Simulation summary

Rh2TiGe (I4/mmm) was studied in r2SCAN, from the Fermi surface, where its mean plasma frequency equals 2.93 eV.

Within r2SCAN, from the Fermi surface, Ir2AgGa (P4/mmm) is found to have a mean plasma frequency of 6.56 eV.

Within r2SCAN, from the Fermi surface, Pt2Te3 (R-3m) is found to have a mean plasma frequency of 3.67 eV.

ZrGeSi (Cmcm) was studied in r2SCAN, from the Fermi surface, where its mean plasma frequency equals 3.30 eV.

Within r2SCAN, from the Fermi surface, Y2AgHg (Fm-3m) is found to have a mean plasma frequency of 4.38 eV.

CaPt3Ge (P4mm) was studied in r2SCAN+rVV10, from the Fermi surface, where its mean plasma frequency equals 4.54 eV.

Within r2SCAN, from the Fermi surface, Rh4Zn3Sb (Im-3m) is found to have a mean plasma frequency of 4.17 eV.

Within r2SCAN, from the Fermi surface, Zr4In2N (I4_1/amd) is found to have a mean plasma frequency of 1.90 eV.

VMo4Si3 (I4/mcm) was studied in r2SCAN, from the Fermi surface, where its mean plasma frequency equals 3.03 eV.

Zr3Cu4Si2 (P-62m) was studied in r2SCAN, from the Fermi surface, where its mean plasma frequency equals 2.13 eV.

Ca2Ni2In (Cmmm) was studied in r2SCAN, from the Fermi surface, where its mean plasma frequency equals 4.46 eV.

As measured, PtTe2 (P-3m1) has a plasma energy of 3.43 eV (in the basal plane, 10 K, Drude-Lorentz fit to infrared conductivity). PtTe2 (P-3m1) was studied in r2SCAN+D4, from the Fermi surface, where its mean plasma frequency equals 3.98 eV.

VWNi6 (Pmm2) was studied in r2SCAN, from the Fermi surface, where its mean plasma frequency equals 3.23 eV.

Within r2SCAN, from the Fermi surface, Ni3Te4 (C2/m) is found to have a mean plasma frequency of 4.12 eV.

Within r2SCAN, from the Fermi surface, LuPd2Si (Pnma) is found to have a mean plasma frequency of 2.66 eV.

Ca5Al2Bi6 (Pbam) was studied in r2SCAN+rVV10, from the Fermi surface, where its mean plasma frequency equals 1.73 eV.

Ni4AlSi3 (R3) was studied in r2SCAN, from the Fermi surface, where its mean plasma frequency equals 3.10 eV.

Within r2SCAN, from the Fermi surface, tetragonal Mo5Si3 (I4/mcm) is found to have a mean plasma frequency of 3.41 eV.

Within r2SCAN+rVV10, from the Fermi surface, YPdAg (Pnma) is found to have a mean plasma frequency of 3.84 eV.

HfZr3O (Pm-3m) was studied in r2SCAN, from the Fermi surface, where its mean plasma frequency equals 4.63 eV.

Within r2SCAN, from the Fermi surface, PrZn2Ga2 (I4/mmm) is found to have a mean plasma frequency of 5.29 eV.

NbReSi (P-62m) was studied in r2SCAN, from the Fermi surface, where its mean plasma frequency equals 2.80 eV.

KIn4 (I4/mmm) was studied in r2SCAN+rVV10, from the Fermi surface, where its mean plasma frequency equals 4.63 eV.

Within r2SCAN, from the Fermi surface, Zr3Ta3N (Fd-3m) is found to have a mean plasma frequency of 2.14 eV.